DFT results

crystal & symmetry & case & functional & remark & result & measured \\
\hline
In2SbSn & No. 160 & - & PBEsol & - & formation energy 0.06 eV per atom & - \\
TiW2 & No. 63 & - & optB88-vdW & - & density of states within about 0.2 eV of the Fermi level 0.865 states/eV per atom & - \\
Ni2Zr & No. 227 & - & PBEsol & - & volume 13.5 Å³ per atom & volume = 13.78 Å³/atom (diffraction) \\
Ca5P8 & C2/m & - & r2SCAN & - & mean electronic relative permittivity 8.345; long-wavelength refractive index (mean over directions) 2.889 & - \\
CdAl4P4Te & R3m & -2% uniaxial strain along [11-20] & HSE06 & - & calculated band gap 0.64 eV & - \\
GaOsSr2 & No. 160 & - & WC+SOC & - & calculated band gap 0.00 eV & - \\
CdCoMnNi & No. 216 & - & PBEsol+DMFT & - & largest lasting moment of a d shell in the paramagnet 3.615 μB; largest instantaneous moment of a d shell 3.746 μB & - \\
CuPt2Zn & No. 139 & - & r2SCAN & - & volume 13.8 Å³ per atom & - \\
I2Li4O & No. 139 & - & AM05 & - & electron effective mass 0.61 electron masses & - \\
In3ScSe6 & No. 160 & - & LDA & - & calculated band gap 0.21 eV & - \\
AuNi2Pb & No. 225 & - & LDA & - & calculated band gap 0.00 eV & - \\
Cd4Hg4S7Se & No. 156 & - & PET-OMAD-S (machine-learned potential) & - & volume 25.4 Å³ per atom & - \\
LuO6PSr2 & No. 225 & initial space group C2/m & r2SCAN & - & lowest optical phonon at the zone centre (negative if imaginary) 81.31 cm⁻¹; mean electronic relative permittivity 3.817; long-wavelength refractive index (mean over directions) 1.954; birefringence (extraordinary less ordinary index) 0.000 & - \\
Al4N5Sc & No. 119 & - & PBEsol & - & formation energy -1.49 eV per atom & - \\
BaNa4Sb2 & No. 166 & - & r2SCAN+D4 & - & volume 31.4 Å³ per atom & - \\
NaAu2AlF6 & R-3 & - & WC & - & formation energy -1.97 eV per atom & - \\
CdS2Zn & No. 160 & - & PBEsol & - & lowest optical phonon at the zone centre (negative if imaginary) 35.00 cm⁻¹ & - \\
Ag2KRbSe2 & No. 99 & - & DD-r2SCANH & - & calculated band gap 1.96 eV & - \\
AgF6Fr2Ga & No. 225 & -1.5% (111) biaxial strain & HSE03 & - & calculated smallest direct gap 4.553 eV; energy relative to the unstrained cell 1.792 meV/atom; mean in-plane stress, positive in tension -1.061 GPa & - \\
Pd6SbY & No. 123 & - & PBEsol & without LO-TO splitting & highest zone-center phonon 200 cm⁻¹ & - \\
LiCrO2 & Cmcm & - & PBEsol+U & - & largest spin moment on one atom 2.941 μB & LiCrO2 (R-3m): ordered moment = 2.68 μB (for Cr, neutron diffraction) \\
GaInO8V2 & No. 12 & - & PBEsol & without LO-TO splitting & highest zone-center phonon 939 cm⁻¹ & - \\
Tl2HSI & P4mm & - & AK13 & - & electron effective mass 0.59 electron masses & - \\
InAlAsSb & Pmm2 & - & r2SCAN & - & lattice constant a 4.305 Å; lattice constant b 4.352 Å; lattice constant c 6.136 Å; density 4.889 g/cm³; mean distance to the nearest neighbour 2.590 Å; shortest distance from As to its first shell of neighbours 2.519 Å & - \\
SnTa2 & No. 139 & - & PET-MAD-S 1.6 (machine-learned potential) & - & lowest optical phonon at the zone centre (negative if imaginary) 122.7 cm⁻¹ & - \\
CdHg2S6Zn3 & No. 25 & - & PBEsol & - & electron effective mass 0.10 electron masses & - \\
CdSe5Zn4 & No. 160 & -2.25% (0001) biaxial strain & HSE06 & - & strain normal to the (0001) plane 1.495 % & - \\
V2W & No. 227 & - & r2SCAN+rVV10 & - & density of states within about 0.2 eV of the Fermi level 0.505 states/eV per atom & - \\
CuGa2LiS3Se & No. 1 & - & r2SCAN+rVV10 & - & hole mass (harmonic mean over directions) 0.636 m_e; energy of mixing from LiCuGa2Se4 and LiCuGa2S4 in the I-4 structure 3.765 meV/atom & - \\
Au2GaMn & No. 225 & -1.2% uniaxial strain parallel to [110] & HISS & - & density of states within about 0.2 eV of the Fermi level 0.246 states/eV per atom; spin polarisation near the Fermi level -15.07 %; largest spin moment on one atom 4.569 μB & - \\
Mo3Se4Te4W & No. 156 & applied [1-100]–[11-20] shear of +1.12% & rVV10 & - & lowest optical phonon at the zone centre (negative if imaginary) 14.92 cm⁻¹ & - \\
Cd2HgSe4Zn & No. 8 & +1.6% biaxial (001) strain at constant perpendicular cell length & B3PW91 & - & calculated smallest direct gap 1.272 eV & - \\